DFT results

Cs7Na5Ce4F24 (space group Cm) by r2SCAN+U → formation energy -3.5 eV per atom
MgZrOsSn (space group #216) by r2SCAN → formation energy -0.3 eV per atom
Ba2Ag3O4Br2 (space group I4/mmm) by r2SCAN → largest atomic moment 0.40 μB, magnetisation 0.00 T, size of the spin polarisation at Fermi level 0.0 %, lead of parallel spins over the best other order -32 meV per magnetic atom
Mg3Au (space group Pm-3n) by r2SCAN → density 5.86 g/cm³, cohesive energy 2.44 eV/atom, states at Fermi level 0.44 per eV per atom
PbAu₂S₂ (space group #14) by HSE06 → theoretical least direct gap 1.96 eV
β-Li3PO4 (space group Pmn21) by PBE → magnetic moment 0.0 μB per atom
GdTeBr (space group Pmmn) by r2SCAN+D3 → volume 36 Å³ per atom
LiAl₂BrCl₆ (space group #9) by TASK → theoretical excess of the least direct gap over the band gap in TASK 0.01 eV
Li7CuF9 (space group Fmm2) by r2SCAN → formation energy -2.9 eV per atom
BaZnBr₄ (space group #114) by r2SCAN+rVV10 → formation energy -1.8 eV per atom
NaLi₃TeO₅ (space group #2) by DD-r2SCANH with spin-orbit coupling → theoretical band gap 6.6 eV
Mg₄O₃(OH)₂ (space group #164) by vdW-DF3-opt2 → formation energy -2.4 eV per atom
Ca₃MgSn₂ (space group #122) by r2SCAN → magnetic moment 0.0 μB per atom
LiInMo₄S₈ (space group #216) by r2SCAN → formation energy -0.9 eV per atom
Al₂CrS₄ (space group #132) by r2SCAN+rVV10 → largest atomic moment 3.43 μB, magnetisation 0.00 T, lead of parallel spins over the best other order -4 meV per magnetic atom
LiAlSiO₄ (space group #33) by r2SCAN → volume 15 Å³ per atom; vs measured: LiAlSiO4 (Pc): volume 11.67 Å³/atom (diffraction)
Mn₃Co₆Sn₂Te (space group #71) by r2SCAN → theoretical band gap 0.0 eV
cobaltous chromate (space group #63) by r2SCAN+U → capacity on filling it with Li 147 mAh/g, mean voltage of filling it with Li 2.99 V
LiSrSF (space group P4/nmm) by HSE06 → volume 18 Å³ per atom
Cs2RhCl6 (space group I4/mmm) by r2SCAN+rVV10 → density 3.76 g/cm³, energy above competing phases -18 meV/atom, cohesive energy 3.26 eV/atom
CrTe (space group P-3m1) by r2SCAN+rVV10 → magnetic moment 2.0 μB per atom; vs measured: CrTe (hexagonal pyrrhotite structure, P63/mmc): saturation moment per atom 1.2 μB (0 K)
YAcNb2O8 (space group I-4) by r2SCAN → formation energy -3.4 eV per atom
Rb9Cr2P4H5 (space group C2/m) by r2SCAN+rVV10 → magnetic moment 0.0 μB per atom
ZnIn2SnN4 (space group I-42m) by r2SCAN → formation energy -0.1 eV per atom